rhombohedral Al2Cu3AgPt2 in R3m by SevenNet-l3i5 (machine-learned potential) -> V/N 14 Å3/atom
hexagonal lithium gallate in P63/mmc by DFT (PBEsol) -> V/N 11 Å3/atom; vs measured: LiGaO2 (Pna21): volume = 10.75 Å³/atom (diffraction)
rhombohedral PrCsS2 in R-3m, at 1 GPa by MACE-MPA-0 (machine-learned potential) -> V/N 31 Å3/atom
gamma-TeO2 in P212121, -1% uniaxial strain along [001] by DFT (PBEsol) -> V/N 15 Å3/atom; vs measured: unstrained TeO2 (P212121): volume = 15.23 Å³/atom (diffraction)